[PBE] SnSi2Ge3 [P3m1], neutral Sn-site vacancy, 24-atom host supercell: near-Fermi-level density of states (DOS, window half-width ≈ 0.4 eV) = 0.247 states/eV per atom
[PBEsol] ZrVN2 [P-3m1], Ta substituting for Zr, under -4.5% of biaxial strain in the (0001) plane (on the ordered crystal's own axes), 1 in 9: substitution energy E_sub = 0.2 eV
[PBEsol] (001) Cu2GaAlO4 surface [Pnnm], 5.8 Å thick: specific surface energy = 1.2 J/m^2
[MACE-MPA-0 (machine-learned potential)] elpasolite Rb2KGaF6 [Fm-3m], Tl substitutional on K, substituted fraction x = 1/4: substitution energy E_sub = 2.4 eV
[r2SCAN] SnPb3Ge4 [I-42m]: near-Fermi-level density of states (DOS, window half-width ≈ 0.4 eV) = 0.122 states/eV per atom
[mBJ] Bi2Sb2SeTe5 [P2/m]: calculated E_g = 0.2 eV
[PBEsol] (001) Co3Al4 surface [C2/m], 4.5 Å thick: WF = 4.3 eV
[r2SCAN] Cd3HgSe4 [Pc]: E_f = -0.6 eV atom⁻¹
[PET-OMat-S (machine-learned potential)] ordered In0.375Ga0.625N [P3m1]: single-crystal elastic constant C44 = 65.62 GPa, Poisson's ratio from the Hill-averaged bulk and shear moduli = 0.268, theoretical Vickers hardness (H_v, empirical model) = 11.85 GPa
[HSE06] WTe2, nanosheet: conduction band minimum below the vacuum level = 3.2 eV
[HSE06@PBE] SnSSe [Imma], neutral Se-on-S antisite, 24-atom cell: calculated width of the largest electronic gap close to E_F = 1.075 eV, calculated energy gap between occupied and unoccupied states = 1.075 eV; vs observed: SnSSe (alloy, P-3m1): band gap = 1.59 eV (nanostructure, diffuse reflectance)
[MACE-MPA-0 (machine-learned potential)] Si2GeN4 [Imma]: energy of mixing ΔE_mix (reference states: Ge3N4 and Si3N4, both in space group Fd-3m) = 46.80 meV/atom
[SevenNet-l3i5 (machine-learned potential)] MnCoBiSb3 [Pm]: bulk modulus = 65 GPa
[PBEsol] CoAgAl2 [P4/mmm]: a-axis lattice constant = 2.850 Å, unit-cell edge length c = 6.705 Å
[PBE+D3(BJ)] (110) zinc-blende GaP surface [F-43m], 3.8 Å thick: calculated E_g = 1.8 eV; vs observed: bulk GaP (sphalerite, F-43m): band gap = 2.24 eV (298 K)
[r2SCAN] Zn2Sn3O8 [P6_3mc], N substitutional on O (next to 3 Sn), substituted fraction x = 1/16: net spin magnetization integrated over the cell = 1 Bohr magnetons, largest local magnetic moment (spin contribution) = 0.553 Bohr magnetons
[PBE] GaAl2NAs2 [Imm2]: near-Fermi-level density of states (DOS, window half-width ≈ 0.2 eV) = 0.027 states/eV per atom
[LDA] CoCrS2Br2 [Pmm2]: net magnetic moment μ = 0.5 Bohr magnetons per atom
[r2SCAN] D019 Ti3In [P63/mmc], (0001) surface, 9.5 Å film: near-Fermi-level density of states (DOS, window half-width ≈ 0.2 eV) = 1.542 states/eV per atom
[r2SCAN+D3(BJ)-ATM] (010) ScCu3In2O6 surface [C2/m], 4.9 Å thick: ionisation energy = 4.5 eV
[PBE] Ta2V2C3N [Fmm2]: volume = 10 Å³/atom
[PBEsol] InAlSO2 [P1]: volume = 16 Å³/atom
[PBEsol] (001) arsenopyrite-type RuSbS surface, 5.7 Å thick: average nearest-neighbour interatomic distance = 2.380 Å, vertical distance between the film's topmost and bottommost nuclei = 3.978 Å, closest atom–atom distance = 2.279 Å
[r2SCAN] Fe7Ru [P-6m2], Cu substitutional on Fe (site 3 of 3), substituted fraction x = 1/21 (remark: doubtful: the cells may be in different spin or electronic states, so their differences needn't come from the stated change): substitution energy E_sub = -9.9 eV
[PBEsol] CdTe [P3m1], Mg substituting for Cd, 1 in 18 (remark: doubtful): substitution energy E_sub = -0.9 eV
[r2SCAN+D4] 3R-GaSe, neutral Ga on the Se site (site 1 of 2), 52-atom host supercell, Se-rich regime (remark: doubtful: it includes the strain energy of another functional's geometry): ΔE_f = 4.7 eV
[PBE] Hf4C3N [Pm-3m] (remark: doubtful: it includes the strain energy of another functional's geometry): energy of mixing ΔE_mix (reference states: HfN and HfC, both in space group Fm-3m) = -54.81 meV/atom
[PBE] MgCdZn2O4 [Amm2]: direction-averaged hole mass m_h (harmonic mean) = 0.506 mₑ, G_VRH = 29.16 GPa, Young's modulus E in the Hill approximation = 80.00 GPa, largest normal-mode wavenumber at the simulation cell's Brillouin-zone center = 553.9 cm⁻¹, energy of mixing ΔE_mix (reference states: MgZnO2 and CdZnO2, both in space group Cmmm) = 18.44 meV/atom
[PBE] (010) TiPtSi surface [Pnma], 5.7 Å thick: average nearest-neighbour interatomic distance = 2.463 Å, vertical distance between the film's topmost and bottommost nuclei = 4.141 Å, closest atom–atom distance = 2.336 Å
[r2SCAN] CsRb4Ca2As3 [I4/mmm]: calculated E_g = 0.3 eV
[r2SCAN+D3(BJ)-ATM] Os3Sn15O14 [Cm], neutral O-site vacancy (site 6 of 10), 32-atom host supercell, chemical potentials taken from the elemental phases (remark: doubtful: it includes the strain energy of another functional's geometry): ΔE_f = 3.9 eV
[rev-vdW-DF2] (100) InAl2P3 surface [Cmc2_1], 17.9 Å thick: conduction band minimum below the vacuum level = 4.0 eV